First-principles data

At the r²SCAN level, Ba₂CoNbO₆ [Fm3̄m] shows a cell volume per atom of 12.6 Å3/atom.

According to HSEsol, Ni₃Sb [P6₃/mmc] has a cell volume per atom of 12.1 Å3/atom. In the lab, Ni3Sb (Pmmn) shows a volume of 13.02 Å³/atom (diffraction).

According to OFR2, Hf₂MoPb [P4/mmm] has an electronic density of states near the Fermi level (within about 0.2 eV) of 0.450 states/eV per atom and a mean Fermi speed of 4.557 10⁵ m/s.

According to PBEsol+DMFT, YTi₃N₄ [P6₃/mmc] has a calculated VBM–CBM gap of 0.00 eV.

According to r²SCAN, HgCd₂S₂Se [I4mm] has an electronic density of states near the Fermi level (within about 0.2 eV) of 0.255 states/eV per atom.

At the GGA-PBEsol level, BaSb [P6₃/mmc] shows a calculated VBM–CBM gap of 0.00 eV.

According to PET-OMat-S (machine-learned potential), MgHf₂Ni₄Al [P3̄1m] has a cell volume per atom of 14.8 Å3/atom.

According to rMS-RPBEl, Co₄Pt₅Zn [P4/mmm] has an electronic density of states near the Fermi level (within about 0.2 eV) of 0.710 states/eV per atom, a spin polarization around the Fermi energy of -52.60 % and a maximum spin magnetic moment on a single atom of 2.052 μB.

According to r²SCAN, ScWMo₄ [C2/m] (-2% strain applied along the [001] axis) has an electronic density of states near the Fermi level (within about 0.2 eV) of 0.612 states/eV per atom, an elastic strain energy of 6.958 meV/atom and an axial stress under uniaxial loading (tensile positive) of -6.791 GPa.

According to GGA-PBEsol, tetragonal LaVO4 [I41/amd] has a cell volume per atom of 14.9 Å3/atom. In experiments on LaVO4 (P21/c), the volume is 13.90 Å³/atom (293 K, diffraction).

According to Stillinger-Weber (force field), Cd₃STe₂ [P3m1] has a cell volume per atom of 30.7 Å3/atom.

At the PET-MAD-S 1.6 (machine-learned potential) level, CuHg₂AlSe₄ [Cm] (-1% strain applied along the [001] axis) shows a cell volume per atom of 25.3 Å3/atom.

According to SevenNet-0 (machine-learned potential), Sn2Ge4SeTe5 [C2/m] has a formation enthalpy of -0.19 eV/atom.

According to r²SCAN, Y₃Au₂Ag₃ [P6̄2m] (+3% axial strain along [112̄0] at fixed cross-section) has an average nearest-neighbor distance ⟨dNN⟩ of 2.956 angstrom, a smallest first-neighbour distance of yttrium of 2.967 angstrom and a maximum distance from Y to its first-shell neighbors of 3.435 angstrom.

According to r²SCAN, Os₃Al [Fm3̄m] has a cell volume per atom of 14.1 Å3/atom.

At the PBEsol+SOC level, Y₂ScAlO₆ [R3̄] shows a calculated direct band gap of 4.298 eV.

According to GGA-PBEsol, BaInCuTe₂Se [Cmc2₁] has a formation enthalpy of -0.74 eV/atom.

According to MACE-MPA-0 (machine-learned potential), Fe5PtPdNi [Immm] has a cell volume per atom of 12.9 Å3/atom.

According to r²SCAN, ZrSeS [P-4m2] (+1% uniaxial strain along [100]) has a c of 10.59 angstrom, a theoretical density of 4.408 g/cc, an average nearest-neighbor distance ⟨dNN⟩ of 2.601 angstrom, a smallest first-neighbour distance of zirconium of 2.547 angstrom, a maximum distance from Zr to its first-shell neighbors of 2.726 angstrom and a mean strain normal to the load axis of -0.219 %.

According to optB88-vdW+SOC, CoNi2Pb [P4/mmm] has an electronic density of states near the Fermi level (within about 0.2 eV) of 0.956 states/eV per atom, a maximum spin magnetic moment on a single atom of 0.822 μB and a largest magnitude of the atomic orbital moment μL of 0.077 μB.

At the MS1 level, Mo4AlSn [I422] shows a calculated VBM–CBM gap of 0.00 eV.

At the r²SCAN level, Ir₂Sn₂SeS [Pc] (biaxial ε∥ = -1.2%, (010) plane) shows an elastic strain energy of 5.104 meV/atom and an average in-plane normal stress (+ tensile, − compressive) of -3.531 GPa.

At the r²SCAN level, orthorhombic Ti₃Sn shows an a of 5.734 angstrom, a lattice constant b of 10.50 angstrom, a c of 4.738 angstrom, a theoretical density of 6.107 g/cc and an average nearest-neighbor distance ⟨dNN⟩ of 2.819 angstrom. Experimentally, it has a = 5.87, b = 10.37, c = 4.76 Å (93 K, powder X-ray diffraction, on the paper's own axes). Experimentally, Ti3Sn (P63/mmc) has a density of 6 g/cm³.

At the HSE12s level, Sr₂BiSbO₄BrCl [Pm] (at 4 GPa) shows a calculated direct band gap of 4.858 eV.

According to PET-OMat-S (machine-learned potential), ZrNbNi₁₂Sb₂ [I4/mmm] has an arithmetic mean of the Voigt and Reuss shear moduli of 61.98 GPa, an aggregate Young's modulus Y (VRH) of 165.0 GPa, a C11 of 216.9 GPa, a C12 of 137.9 GPa, a C13 of 128.8 GPa and a C33 of 240.9 GPa.

According to r²SCAN, RuPt [P4/mmm] (+2.25% shear strain between [001] and [100]) has an average nearest-neighbor distance ⟨dNN⟩ of 2.714 angstrom, a smallest first-neighbour distance of platinum of 2.714 angstrom and a maximum distance from Pt to its first-shell neighbors of 2.761 angstrom.

At the BLYP level, KAu₂PO₄ [I4̄2m] (remark: doubtful: it includes the strain energy of another functional's geometry) shows a formation enthalpy of -1.13 eV/atom.

According to MACE-MPA-0 (machine-learned potential), BaVO2H [P4/mmm] has a cell volume per atom of 13.2 Å3/atom.

According to HSE, CoSeS [Pmn2₁] (FM) has a magnetization M of 0.33 μ_B/atom.

At the mBEEF level, Ca₈Te₃SeF₈ [C2/m] (remark: doubtful: it includes the strain energy of another functional's geometry) shows a formation enthalpy of -3.24 eV/atom.

At the TASK level, PdS2Br6 [P-1] (at 4 GPa) (remark: doubtful) shows a harmonic average of the effective mass of holes over crystal directions of 0.635 mₑ.

At the PBE0 level, arsenic triselenide (As₂Se₃) [C2/m] (+1% strain applied along the [010] axis) shows a calculated direct band gap of 1.611 eV. In experiments on unstrained As2Se3 (phase not stated), the smallest direct gap is 2.0 eV (single crystal, 300 K, optical absorption).